DFT results

- Na₄SrCSe (P6̄m2): MACE-MPA-0 (machine-learned potential) (remark: doubtful: it relaxed to a cell whose proportions differ from the given one's by over 8%) volume 25.9 Å³/atom
- ZrSb₂O₆F₂ (P3̄m1): r2SCAN+D3(BJ) (remark: doubtful) calculated band gap 2.82 eV
- Te (P4₁): r2SCAN+D3(BJ) volume 35.0 Å³/atom [lab value: Te (P3121): volume 33.94 Å³/atom (diffraction)]
- NbMoIr₂Co₄ (Cmmm): DFT (PBEsol) formation energy -0.22 eV/atom
- TaTi₃V₆W₂ (R3̄m), R3̄m site ordering, fraction of unlike pairs = 12%: DFT (PBEsol) density of states within about 0.4 eV of the Fermi level 1.510 states/eV per atom, energy relative to the R3m order 1.564 meV/atom
- SnHgZn₂Te₂Se₂ (P1): MACE-MPA-0 (machine-learned potential) bulk modulus 23 GPa
- Zr₄PbSiN₂ (P2/m): rev-vdW-DF2 (remark: doubtful: it includes the strain energy of another functional's geometry) formation energy -1.09 eV/atom
- Se (R3̄m): r2SCAN+D3(BJ) volume 25.7 Å³/atom [lab value: Se (P21/c): volume 29.25 Å³/atom (150 K, diffraction)]
- Tl₂RuCl₂Br₄ (C2/m): SevenNet-l3i5 (machine-learned potential) formation energy -0.72 eV/atom
- Al₈P₂As₄BiSb (I4̄2m): mBEEF (remark: doubtful: it includes the strain energy of another functional's geometry) formation energy -0.51 eV/atom
- 2H-MoTe₂ (P6₃/mmc), applied [11̄00]–[0001] shear of +4.5%: rVV10 calculated smallest direct gap 0.933 eV [lab value: MoTe2 (P63/mmc): smallest direct gap 1.06 eV (roughly, as the A exciton's energy, at an unstated temperature, by spectroscopic ellipsometry, on exfoliated multilayer flakes)]
- Na₂In₂S₃Te (C2): PET-OMat-S (machine-learned potential) formation energy -0.81 eV/atom
- TaCrIrNi (Pmmm): PET-OMat-S (machine-learned potential) lowest optical phonon at the zone centre (negative if imaginary) 123.0 cm⁻¹
- MgCrRh2 (P4/mmm): PET-OMat-S (machine-learned potential) bulk modulus 135 GPa
- SrLi₂Pt (Cmcm): DFT (r2SCAN) density 5.433 g/cm³, mean distance to the nearest neighbour 2.754 Å, lattice constant a 4.227 Å, lattice constant b 10.78 Å, lattice constant c 7.958 Å, mean distance from the Li site to its 6 nearest neighbours 2.753 Å
- PdF2 (Pa-3): hybrid DFT (HSE06) density of states within about 0.4 eV of the Fermi level 0.538 states/eV per atom
- TiTe₃ (P2₁/m), -1.5% [100] uniaxial strain: rev-vdW-DF2 density of states within about 0.2 eV of the Fermi level 0.391 states/eV per atom, energy relative to the unstrained cell 2.426 meV/atom, uniaxial stress, positive in tension -1.897 GPa
- hexagonal VSi₂: DFT (r2SCAN) volume 12.5 Å³/atom [lab value: volume 12.82 Å³/atom (diffraction)]
- FePSe (P2₁/c), +1.5% [001] uniaxial strain: hybrid DFT (HSE06) calculated smallest direct gap 1.328 eV, hole mass (harmonic mean over directions) 1.204 m_e, energy relative to the unstrained cell 3.473 meV/atom, uniaxial stress, positive in tension 5.309 GPa
- TaCo₂ (Fd3̄m): DFT (PBEsol) lattice constant a 6.643 Å, density 13.54 g/cm³, mean distance to the nearest neighbour 2.484 Å, shortest distance from Co to its first shell of neighbours 2.349 Å, longest distance from Co to its first shell of neighbours 2.349 Å [lab value: a = 6.759 Å (MgCu2 type (C15), X-ray diffraction); TaCo2 (α, MgZn2 type, P63/mmc): density 12.73 g/cm³ (X-ray density, X-ray diffraction)]
- Cs2AgCoCl6 (P-3m1): DFT (LDA) elastic constant C13 1.48 GPa, elastic constant C33 31.56 GPa, elastic constant C44 2.73 GPa, Poisson's ratio (Hill average) 0.290
- Cs₂PbZn₂S₄ (C2/m): DFT (r2SCAN) lattice constant a 15.95 Å, lattice constant b 4.097 Å, lattice constant c 8.166 Å, density 4.843 g/cm³, mean distance to the nearest neighbour 2.660 Å, β of the conventional cell 109.9 °
- MoNbCo2Si4 (P-4m2): DFT (PBEsol) (remark: without LO-TO splitting) highest zone-center phonon 457 cm-1
- Ti₆NiAl (Pm3̄), biaxially strained by -1% in the (001) plane: optPBE-vdW volume 15.7 Å³/atom
- Ga₂AsBi (I4̄2d), at 1.5 GPa: hybrid DFT (HSE06) volume 26.3 Å³/atom
- LaPtAlO₆ (P312), biaxially strained by -3% in the (101̄0) plane: DFT (PBEsol) density of states within about 0.2 eV of the Fermi level 0.845 states/eV per atom, energy relative to the unstrained cell 15.19 meV/atom, mean in-plane stress, positive in tension -6.170 GPa
- C₁₆H₁₆N₂O₄ (P1̄): DFT (r2SCAN) (remark: doubtful) hole mass (harmonic mean over directions) 2.739 m_e
- MgLa₂SiS₆ (R3̄): GAM formation energy -1.13 eV/atom
- Ba₃Au₂Zn₂P₄ (P3̄m1), at 2 GPa: v2-sregTM calculated band gap 0.00 eV
- Hf2Zr2S7Se (P3m1): r2SCAN+D3(BJ) hole mass (harmonic mean over directions) 0.335 m_e
- Zn3FeS4 (I-42m): DFT (PBEsol) density of states within about 0.2 eV of the Fermi level 0.517 states/eV per atom, spin polarisation near the Fermi level -99.99 %, shear modulus (Hill average) 30.85 GPa, Young's modulus (Hill average) 81.83 GPa, elastic constant C11 103.2 GPa, elastic constant C12 66.67 GPa
- ScPt₃Ge (P4mm): PBEsol+U volume 17.8 Å³/atom